{"compound": "cinnabar-type mercury selenide", "space_group": "P3_221, #154", "system": "sheared by +2.4% between the [11-20] and [1-100] axes", "observed": "unstrained HgSe (zinc blende, F-43m): electron mass 0.03 m_e", "method": "r2SCAN+rVV10", "CBM effective mass [mₑ]": 0.62}
{"compound": "Sn3Ge7Si6", "space_group": "R3m, #160", "method": "MACE-MPA-0 (machine-learned potential)", "bulk elastic modulus [GPa]": 69}
{"compound": "ZrCoGe2", "space_group": "P4/nmm, #129", "method": "DFT-r2SCAN", "bulk elastic modulus [GPa]": 138}
{"compound": "TiVN2", "space_group": "C2/m", "system": "-0.75% uniaxial strain along [001]", "method": "DFT-r2SCAN", "lattice constant a [Å]": 9.740, "cell parameter along the b axis [Å]": 2.955, "c [Å]": 5.152, "crystal density [g/cm^3]": 5.775, "average nearest-neighbor distance [Å]": 2.025, "shortest Ti nearest-neighbour distance [Å]": 2.018}
{"compound": "Fe2Mn3Pt2Ni", "space_group": "Pmm2, #25", "system": "+3% (001) biaxial strain, out-of-plane dimension fixed", "method": "DFT-r2SCAN", "magnetic moment [μB/atom]": 2.25}
{"compound": "Ge3SeTe2", "space_group": "Pmmn, #59", "system": "ε_biax = +2% in the (100) plane", "method": "DFT-HSE06", "theoretical E_g (direct) [eV]": 0.872, "E_strain [meV/atom]": 3.276, "mean in-plane stress σ_∥ (positive = tensile) [GPa]": 1.059}
{"compound": "Ti5Pb", "space_group": "Cmmm, #65", "method": "DFT-PBEsol", "formation energy from the elements [eV/atom]": -0.07}
{"compound": "Co2CuIn2", "space_group": "I4/mmm", "method": "PBEsol+SOC", "magnetic moment [μB/atom]": 0.60}
{"compound": "TbInS2", "space_group": "R-3m, #166", "method": "MACE-MPA-0 (machine-learned potential)", "V/N [Å³ per atom]": 26.5}
{"compound": "SrCaNI", "space_group": "P63mc", "method": "DFT-PBEsol", "Voigt–Reuss–Hill shear modulus [GPa]": 30.93, "Young's modulus (Voigt–Reuss–Hill average) [GPa]": 77.19, "total energy with respect to the R-3m structure [meV/atom]": -1.88, "Poisson's ratio (Voigt–Reuss–Hill average)": 0.248, "polycrystalline longitudinal sound velocity [km/s]": 4.462}
{"compound": "zinc sulfide (ZnS)", "space_group": "P6_3mc, #186", "system": "at 10 gigapascals", "observed": "ZnS (10-layer polytype, P63mc) at ambient pressure: volume 19.76 Å³/atom (diffraction)", "method": "DFT-r2SCAN", "V/N [Å³ per atom]": 17.7}
{"compound": "Sc2As2Se3Te3", "space_group": "Pm, #6", "system": "at 4 gigapascals", "method": "DFT-r2SCAN", "theoretical bandgap energy [eV]": 0.22}
{"compound": "cadmium oxide (CdO)", "space_group": "Fm-3m, #225", "system": "constrained to the CaO lattice", "observed": "unstrained CdO (Fm-3m): bulk modulus 140 GPa", "method": "DFT (LDA)", "bulk elastic modulus [GPa]": 124}
{"compound": "L12 TiPd3", "space_group": "Pm-3m, #221", "system": "ε_biax = -3% in the (111) plane", "method": "DFT-r2SCAN", "D(E) averaged from about 0.2 eV below to about 0.2 eV above E_F [states/eV per atom]": 0.472, "average Fermi velocity [10⁵ m/s]": 2.390, "E_strain [meV/atom]": 37.72, "mean in-plane stress σ_∥ (positive = tensile) [GPa]": -14.48}
{"compound": "SrSn3Ti4O12", "space_group": "Amm2, #38", "system": "at 4 gigapascals", "method": "DFT-r2SCAN", "V/N [Å³ per atom]": 12.3}
{"compound": "FeCo4Pt6Ni", "space_group": "Pmm2, #25", "method": "HSEsol", "theoretical bandgap energy [eV]": 0.00}
{"compound": "SrW2O6", "space_group": "C2/m, #12", "method": "DFT-r2SCAN", "theoretical bandgap energy [eV]": 1.60}
{"compound": "TaCo2", "space_group": "C2/m, #12", "method": "DFT-PBEsol", "polycrystalline longitudinal sound velocity [km/s]": 5.462, "speed of sound (shear waves, polycrystal) [km/s]": 2.833, "Debye temperature from elastic constants [K]": 408.3}
{"compound": "Ba3Sr5Ti8O24", "space_group": "P4/mmm, #123", "system": "ε_biax = +3% in the (110) plane", "method": "DFT-PBEsol", "remark": "doubtful: the cell may not be fully relaxed", "V/N [Å³ per atom]": 12.6}
{"compound": "Mg2ScAg", "space_group": "I4/mmm, #139", "method": "DFT-PBEsol", "V/N [Å³ per atom]": 20.2}
{"compound": "Cd4HgO5", "space_group": "C2/m, #12", "system": "+3.6% (001) biaxial strain, out-of-plane dimension fixed", "method": "DFT-r2SCAN", "remark": "doubtful: the average over energy may be far from the value at the Fermi level itself, and can even change the other way", "D(E) averaged from about 0.2 eV below to about 0.2 eV above E_F [states/eV per atom]": 0.246}
{"compound": "BaLi4Sb2", "space_group": "R-3m, #166", "method": "DFT-r2SCAN", "CBM effective mass [mₑ]": 0.41}
{"compound": "V4RhPt", "space_group": "F-43m, #216", "method": "PET-OMAD-S (machine-learned potential)", "V/N [Å³ per atom]": 13.0}
{"compound": "ZnGaNO", "space_group": "Pca21", "method": "DFT-HSE06", "remark": "doubtful", "reflectance R at λ = 589 nm [%]": 13.31, "extinction coefficient k at 589 nm": 0.000}